Calculated properties

## BaAg2 in P6/mmm
DFT-r2SCAN results
atomic volume: 30 Å³ per atom
experiment: BaAg2 (Imma): volume = 27.99 Å³/atom (293 K, diffraction)

## tetragonal ZrInAl in No. 141
DFT-r2SCAN results
bulk modulus K: 100 GPa

## hexagonal DyCu₃Ga₂ in No. 191
DFT-r2SCAN results
atomic volume: 16 Å³ per atom

## hexagonal Rh₇B₃ in No. 186, Clᵢ
DFT-r2SCAN results
remark: with the framework broken
binding energy Eb of one inserted Cl atom: -3.38 eV